MACE-MPA-0 (machine-learned potential) predicts that MnCoPd2Fe8 (space group I4mm, no. 107) (remark: without LO-TO splitting) has a highest Γ-point phonon frequency of 241 cm-1. r2SCAN+rVV10 gives Al2Ga5N4As3 (space group Imm2, no. 44) an electronic DOS in a window of about ±0.4 eV centered on the Fermi energy of 0.112 states/eV per atom. DFT (LDA) gives scandium orthoniobate (ScNbO4) (space group Cmmm, no. 65) a min. optical phonon freq. at Γ (imag. as negative) of -45.42 cm-1. PET-OMAD-S (machine-learned potential) gives ZrTaSi (space group I4/mmm, no. 139) a volume per atom of 17.8 Å^3/atom. MS2 predicts that D019 Fe3Ge ((0001) plane strained biaxially by -1.2%) has a volume per atom of 11.5 Å^3/atom. In experiments on unstrained Fe3Ge (P63/mmc), the volume is 12.21 Å³/atom (diffraction). hybrid DFT (HSE06) gives La6GdSe8 (space group Fm-3m, no. 225) ((001) plane strained biaxially by -2.4%) a total magnetic moment per atom of 0.49 μB/atom. hybrid DFT (HSE06) predicts that HfGe (space group P6_3/mmc, no. 194) has an electronic DOS in a window of about ±0.2 eV centered on the Fermi energy of 0.272 states/eV per atom and an average Fermi velocity of 6.219 10⁵ m/s. hybrid DFT (HSE06) predicts that pyrochlore lanthanum stannate has a calculated minimum direct band gap of 4.480 eV. Experiment gives La2Sn2O7 (Fd-3m) a band gap of 4.3 eV (pyrochlore). DFT-PBEsol gives LuZnGe (space group P63/mmc) a ρ_calc of 9.496 g/cm3, an average distance from each atom to its closest neighbor of 2.607 Å, a lattice constant a of 4.161 Å, a lattice parameter c of 7.299 Å and a mean distance between the lutetium site and the 12 closest atoms of 3.017 Å. rev-vdW-DF2+U+SOC predicts that a sheet of AmOBr has an E_vac − E_VBM of 6.34 eV. PET-MAD-S 1.6+D3(BJ) (machine-learned potential) predicts that C6H4ClBi3 (space group P-1, no. 2) has a bulk modulus B of 13 GPa. rMS-RPBEl gives HfMoCo2Si4 (space group Pmmm) (remark: doubtful: it includes the strain energy of another functional's geometry) a ΔH_f of -0.28 eV per atom.